DFT results

rhombohedral PtBaSe6 (R-3) | DFT-PBE | calculated density 6.36 g/cm^3 | energy relative to competing phases 48 meV atom⁻¹ | cohesive energy per atom 3.53 eV/atom
cubic ordered SrI0.5Cl1.5 (Pn-3m) | DFT-r2SCAN | high-frequency relative permittivity 3.01
cubic cadmium monoxide (CdO) (Fm-3m) | DFT-HSE06 | computed energy gap 0.90 eV [expt.: optical gap 2.5 eV (direct)]
YZn5 (P6/mmm) | r2SCAN+rVV10 | volume 16.3 Å3/atom [expt.: volume 17.00 Å³/atom (diffraction)]
tetragonal Pb2ScBa2Li (P-4m2) | r2SCAN with spin-orbit coupling | signed inversion gap at the r2SCAN level (positive if normal, negative if inverted) 0.16 eV
tetragonal Cu2CaO2 (I41/amd) | r2SCAN, averaged at 300 K | mean hole effective mass mh* 1.69 m0
rhombohedral PaSb (R-3m) | DFT-r2SCAN | E_f -0.61 eV/atom
ZrRuSi (P-62m) | DFT-r2SCAN | √⟨v_F²⟩ 4.92 10⁵ m/s
orthorhombic cupric telluride | r2SCAN+rVV10 | magnetization M 0.00 μB per atom
orthorhombic aluminium thiophosphate (AlPS4) (I222) | r2SCAN+rVV10 | electron effective mass m* 1.05 m0
monoclinic Ga2Ca3N4 (C2/c) | r2SCAN+rVV10 | conduction-band density of states effective mass 0.28 m0 | minimum directional electron effective mass 0.25 m0 | heaviest principal electron mass 0.36 m0 | energy of the next band above the CBM at the same k-point, relative to the CBM 0.30 eV | m*_DOS,h 0.93 m0 | minimum eigenvalue of the hole effective-mass tensor 0.38 m0
orthorhombic KI3Cl2 (Cmcm) | r2SCAN+rVV10 | calculated density 3.54 g/cm^3 | cohesive energy per atom 2.16 eV/atom
cubic MgY2O4 (Fd-3m) | DFT-r2SCAN | volume 14.3 Å3/atom
monoclinic SnSr2B6S12 (Cc) | DFT-r2SCAN | magnetization M 0.00 μB per atom
cubic BiHgNa (F-43m) | DFT-PBEsol | electron-phonon resistivity ρe-ph at 300 K in the lowest-resistivity direction (SOC included) 32.06 micro-ohm cm | electrical resistivity anisotropy ratio (max/min) including spin-orbit coupling 1 | Ziman electron-phonon resistivity at 77 K with SOC 7.13 micro-ohm cm | phonon-limited (1/ρ)(dρ/dT) at T = 300 K (with SOC) 0.34 % per K | τ_Drude (300 K, SOC) 31.6 fs | plasma frequency (PBEsol+SOC) 2.20 eV
cubic common salt (NaCl) (F-43m) | DFT-r2SCAN | E_f -1.99 eV/atom [expt.: NaCl (Fm-3m): formation enthalpy -411 kJ/mol (298 K, thermochemical table)]
CaY2Te3 (Immm) | r2SCAN+rVV10, for the best-conducting or the mean polarisation | energy ħω_pl of the lowest plasma resonance (highest-conductivity or mean polarisation) 1.81 eV
rhombohedral AlCl3F6 (R-3) | DFT-HSE06 | computed lowest direct bandgap 4.54 eV | calculated density 1.90 g/cm^3 | energy relative to competing phases 190 meV atom⁻¹
Ra2SrBr6 (P-6) | r2SCAN+rVV10 | calculated density 5.53 g/cm^3 | energy relative to competing phases 25 meV atom⁻¹ | cohesive energy per atom 4.04 eV/atom
cubic TlNi3N (Pm-3m) | DFT-PBEsol | E_f 0.01 eV/atom
orthorhombic CdCaH (Cmcm) | DFT-r2SCAN | calculated density 4.14 g/cm^3 | cohesive energy per atom 2.24 eV/atom | electronic density of states at the Fermi level N(EF) 0.346 per eV per atom
rhombohedral Pd3Ca2Ge (R-3m) | DFT-r2SCAN | resistivity ρ at 300 K 13.4 micro-ohm cm
orthorhombic LuBaLiSe3 (Cmcm) | r2SCAN+rVV10 | largest principal value of the r2SCAN BTE lattice thermal conductivity tensor at 300 K 3.23 W/mK
4H-plumbous iodide | DFT-HSE06 | computed lowest direct bandgap 2.94 eV [expt.: PbI2 (P63mc): band gap 2.39 eV (film, differential reflectance)]